Within r²SCAN, Ba2IrCd (P63/mmc) is found to have a calculated band gap of 0.00 eV. Within an optimally tuned hybrid, NaSi<sub>2</sub>O<sub>4</sub>(OH)·H<sub>2</sub>O (#43) is found to have a calculated band gap of 9.26 eV. Within r²SCAN, SrBeScF7 (P21/m) is found to have a calculated band gap of 6.77 eV. When HfGeTe4 (Cmc21) is measured, the band gap is 0.6 eV (UV-vis-NIR absorption). Within vdW-DF-cx, HfGeTe<sub>4</sub> (#36) is found to have a calculated band gap of 0.17 eV. Ti<sub>3</sub>Ru<sub>4</sub>B<sub>3</sub> (#186) was studied in GGA-PBEsol, where its calculated band gap equals 0.00 eV. W<sub>2</sub>IrB (#63) was studied in GGA-PBE, where its calculated band gap equals 0.00 eV. Sc<sub>4</sub>NiC<sub>2</sub>O (#51) (spin-unpolarized) was studied in r²SCAN, where its calculated band gap equals 0.00 eV. Within HSE06, CsYO<sub>2</sub> (#194) is found to have a calculated band gap of 4.24 eV. Within PBE0, BaLu<sub>2</sub>F<sub>8</sub> (#5) is found to have a calculated band gap of 9.64 eV. Within r²SCAN, α-strontium uranate is found to have a calculated band gap of 2.30 eV. Al<sub>3</sub>SbSe<sub>4</sub> (#11) was studied in r2SCAN+rVV10, where its calculated band gap equals 1.65 eV. Within G0W0 with spin-orbit coupling, RbLuO<sub>2</sub> (#166) is found to have a calculated band gap of 5.60 eV. Within r²SCAN, BaNd<sub>2</sub>MnS<sub>5</sub> (#140) (remark: 4f levels left out) is found to have a calculated band gap of 1.41 eV. ordered LiHg<sub>1.5</sub>Zn<sub>0.5</sub>O<sub>2</sub> (#25) was studied in r²SCAN, where its calculated band gap equals 0.77 eV. Within HSE06, Rb<sub>3</sub>GaP<sub>2</sub> (#71) is found to have a calculated band gap of 1.40 eV. Pr<sub>6</sub>Fe<sub>13</sub>Pd (#140) was studied in r²SCAN (remark: 4f levels left out), where its calculated band gap equals 0.00 eV. Nb<sub>2</sub>Co<sub>3</sub>Ga<sub>2</sub> (#160) was studied in r²SCAN, where its calculated band gap equals 0.00 eV. Within HSE06, CaAl<sub>2</sub>O<sub>4</sub> (monocalcium aluminate) (#11) is found to have a calculated band gap of 6.89 eV. Within GGA-PBEsol, MgRhIrH6 (I4mm) is found to have a calculated band gap of 0.00 eV. Within HSE06, KPbO<sub>2</sub>F (#127) is found to have a calculated band gap of 0.62 eV. Within HSE06, Ag2HgSiPo4 (I-4) is found to have a calculated band gap of 0.00 eV. ordered In<sub>0.5</sub>Al<sub>0.5</sub>Te (#140) was studied in HSE06, where its calculated band gap equals 0.30 eV. Within r2SCAN+U, Li<sub>2</sub>CrMoO<sub>4</sub> (#74) is found to have a calculated band gap of 2.79 eV. Ba<sub>2</sub>CO<sub>2</sub>F<sub>4</sub> (#12) was studied in HSE06, where its calculated band gap equals 7.73 eV. LiVWO6 (Ama2) was studied in GGA-PBE, where its calculated band gap equals 2.22 eV. ordered Hg<sub>0.5</sub>Zn<sub>0.5</sub>F<sub>2</sub> (#88) was studied in HSE06, where its calculated band gap equals 4.05 eV. Within r2SCANh, NaInTe2 (I4/mcm) is found to have a calculated band gap of 1.53 eV. Within r²SCAN, Ag3PO4 (P-43n) is found to have a calculated band gap of 0.59 eV. Within r2SCAN+U, NiCoMnF<sub>6</sub> (#65) is found to have a calculated band gap of 3.43 eV. Hg<sub>3</sub>(AsO<sub>4</sub>)I (#7) was studied in HSE06+D3, where its calculated band gap equals 2.28 eV. Within HSE06, MgInSe<sub>2</sub> (#82) is found to have a calculated band gap of 0.64 eV. ZrRuSb (F-43m) was studied in r²SCAN, where its calculated band gap equals 0.00 eV.